Computed values

| Compound | Symmetry | lab value | Method | Result |
|---|---|---|---|---|
| Pb₅S₂I₆ | #12 | - | r2SCAN meta-GGA | energy required to separate the solid into free neutral atoms 2.84 eV atom⁻¹ |
| AgCd2GaS4 | Pmn21 | volume = 23.30 Å³/atom (293 K, diffraction) | SCAN | average volume per atom 23 Å^3/atom |
| natisite-type Li₂TiGeO₅ | - | - | r²SCANh | theoretical direct gap E_g^dir 5.42 eV |
| diopside (CaMgSi2O6) | C2/c | - | PBE+D3 | high-frequency dielectric constant ε_∞ 3.02 |